First-principles data

When monoclinic Hg3STe2 (No. 5) (C2 ordering, 38% unlike pairs) is calculated with HSE06, the cell parameter a is 7.818 angstrom, the b is 4.847 angstrom, the lattice constant c is 10.16 angstrom, the density is 7.690 g cm⁻³ and the ⟨d_NN⟩ is 2.531 angstrom. When monoclinic ScZr5 (No. 8) is calculated with r2SCAN, the cell parameter a is 11.71 angstrom, the b is 3.248 angstrom, the lattice constant c is 7.639 angstrom, the density is 5.887 g cm⁻³, the ⟨d_NN⟩ is 3.163 angstrom and the β (conventional cell) is 103.3 degrees. When CuNCO (Cm) is calculated with r2SCAN, the cell parameter a is 6.638 angstrom, the b is 11.47 angstrom, the lattice constant c is 5.579 angstrom, the density is 3.304 g cm⁻³, the ⟨d_NN⟩ is 1.370 angstrom and the β (conventional cell) is 91.62 degrees. We ran r2SCAN on monoclinic Cs2CaMn2Te4 (No. 12) (+0.8% isotropic strain within the (010) plane) and found that its cell parameter a is 17.37 angstrom, its b is 4.543 angstrom, its lattice constant c is 9.084 angstrom, its density is 4.529 g cm⁻³, its ⟨d_NN⟩ is 3.023 angstrom and its minimum distance from Te to its nearest neighbors is 2.687 angstrom. We ran HSE06+D3 on monoclinic C10H10Br2O2 (No. 9) and found that its cell parameter a is 5.387 angstrom, its b is 18.06 angstrom, its lattice constant c is 11.39 angstrom, its density is 1.968 g cm⁻³, its ⟨d_NN⟩ is 1.218 angstrom and its β (conventional cell) is 101.2 degrees. In experiments on it, a = 5.451, b = 18.595, c = 11.426 Å (single crystal, 295 K, single-crystal diffraction, on the paper's own axes). When CuGe2As3 (Cc) (at 1.5 GPa) is calculated with r2SCAN, the cell parameter a is 6.801 angstrom, the b is 11.81 angstrom, the lattice constant c is 6.818 angstrom, the density is 5.569 g cm⁻³, the ⟨d_NN⟩ is 2.357 angstrom and the minimum distance from Cu to its nearest neighbors is 2.325 angstrom. When Fe3InSn2 (P6/mmm) (at 8 GPa) is calculated with PBEsol, the cell parameter a is 5.146 angstrom, the lattice constant c is 4.256 angstrom, the density is 8.842 g cm⁻³, the ⟨d_NN⟩ is 2.581 angstrom, the minimum distance from In to its nearest neighbors is 2.573 angstrom and the distance from In to its farthest first-shell neighbor is 2.573 angstrom. We ran PBEsol on tetragonal Rb2VF4 (No. 139) (parallel spins) and found that its cell parameter a is 4.146 angstrom, its lattice constant c is 13.71 angstrom, its density is 4.196 g cm⁻³ and its ⟨d_NN⟩ is 2.274 angstrom. We ran r2SCAN on TaPd6Al (P4/mmm) (+2% uniaxial strain along [001]) and found that its cell parameter a is 3.885 angstrom, its lattice constant c is 7.953 angstrom, its density is 11.71 g cm⁻³, its ⟨d_NN⟩ is 2.747 angstrom, its minimum distance from Ta to its nearest neighbors is 2.747 angstrom and its distance from Ta to its farthest first-shell neighbor is 2.766 angstrom. When rhombohedral Sc4RhAu2Ga (No. 166) (under 6 GPa pressure) is calculated with r2SCAN, the cell parameter a is 4.657 angstrom, the lattice constant c is 22.71 angstrom, the density is 8.716 g cm⁻³, the ⟨d_NN⟩ is 2.789 angstrom, the minimum distance from Au to its nearest neighbors is 2.784 angstrom and the distance from Au to its farthest first-shell neighbor is 3.358 angstrom. When monoclinic SiH4 (No. 15) (under 6 GPa pressure) is calculated with HSE06+D3, the cell parameter a is 7.209 angstrom, the density is 1.276 g cm⁻³, the ⟨d_NN⟩ is 1.470 angstrom, the minimum distance from H to its nearest neighbors is 1.470 angstrom and the distance from H to its farthest first-shell neighbor is 1.472 angstrom. When trigonal Al6NP4As (No. 156) (under 4 GPa pressure) is calculated with HSE06, the cell parameter a is 3.720 angstrom, the lattice constant c is 18.35 angstrom, the density is 2.830 g cm⁻³, the ⟨d_NN⟩ is 2.229 angstrom, the minimum distance from Al to its nearest neighbors is 1.868 angstrom and the distance from Al to its farthest first-shell neighbor is 2.391 angstrom.